Simulation summary

* MnFeW2O8 (space group C2/m): PBE+U volume 15 Å³/atom
* LuV (space group R-3m): DFT-PBEsol (remark: not the ground state) magnetic moment 0.9 μB/atom
* Sn3SiC2 (space group P3m1), (0001) plane strained biaxially by -1.2%: DFT-r2SCAN calculated band gap 0.0 eV
* AlB3P4 (space group P-43m), +3% axial strain in the [111] direction: DFT-HSE06 calculated band gap 1.4 eV
* CuPt-ordered Ga2PAs (space group R3m), +0.8% axial strain in the [0001] direction: GFN1-xTB (tight binding) energy relative to the unstrained cell 0.487 meV/atom, uniaxial stress, positive in tension 0.848 GPa
* Pt4GeSi3 (space group Pm): WC (remark: doubtful: it includes the strain energy of another functional's geometry) formation energy -0.7 eV/atom
* PbZrO3 (space group Amm2), -1% biaxial strain in the (001) plane: DFT-PBE volume 15 Å³/atom [measured: unstrained PbZrO3 (Amm2): volume = 14.36 Å³/atom (diffraction)]
* Lu2ZrN2S2 (space group P-6m2), in the unit cell of Y2ZrN2S2: DFT-PBE calculated band gap 0.9 eV